Computed values

DFT-r2SCAN run on Al5PAs4 (space group Imm2, no. 44) finished: computed smallest direct gap = 1.768 eV
DFT-HSE06 run on RaSnF6 (space group R-3) finished: computed smallest direct gap = 7.507 eV, shear modulus (Hill average) = 20.50 GPa, Young's modulus (Hill average) = 47.55 GPa, elastic constant C11 = 50.98 GPa, elastic constant C12 = 4.95 GPa, elastic constant C13 = 4.99 GPa
TASK run on Sr2BiI (space group R-3m, no. 166) finished: computed smallest direct gap = 2.579 eV
HSE06+D3 run on C2H8ClN5O (space group P-1, no. 2), under 6 GPa finished: computed smallest direct gap = 5.691 eV
TASK run on Mg2Cd3S4Se (space group I-4m2) finished: computed smallest direct gap = 3.351 eV
DFT-HSE06 run on Sr3Ge2O7 (space group I4/mmm, no. 139), [110] axis strained uniaxially by -3% finished: computed smallest direct gap = 3.966 eV
SOGGA11 run on YSc2GaN4 (space group Cm, no. 8), keeping the YSc2InN4 lattice finished: computed smallest direct gap = 1.551 eV
DFT-HSE06 run on In2Si2P3Br3, 2D form finished: computed smallest direct gap = 2.434 eV
DFT-r2SCAN run on MgZnS2 (space group Pmc21), -3.6% uniaxial strain along [010], other dimensions held finished: computed smallest direct gap = 3.318 eV
DFT-HSE06 run on BeHgZn3Te5 (space group Imm2) finished: computed smallest direct gap = 1.900 eV
GW (G0W0 from r2SCAN) run on Pb3CdS4 (space group R-3m, no. 166) finished: computed smallest direct gap = 1.053 eV
evGW@r2SCAN run on Ag3PS4 (space group I-42m, no. 121), -3% biaxial strain parallel to (001) finished: computed smallest direct gap = 2.738 eV; vs experiment: unstrained Ag3PS4 (Pmn21): band gap = 2.43 eV (powder, diffuse reflectance)
HSE06+D3 run on C13H10N4Te5 (space group C2, no. 5), +1.5% biaxial strain parallel to (010), zero out-of-plane strain finished: computed smallest direct gap = 2.076 eV
vdW-DF2 run on SiO2 (space group C2/m, no. 12) finished: computed smallest direct gap = 5.047 eV; vs experiment: SiO2 (P42/mnm): optical gap = 8.75 eV (single crystal, 290 K, optical absorption threshold)
DFT-PBEsol run on Rb2PbBr2I2 (space group I4/mmm, no. 139) finished: computed smallest direct gap = 1.911 eV
DFT-HSE06 run on CuAuAl2Se4 (space group I-4), at 1 GPa finished: computed smallest direct gap = 1.834 eV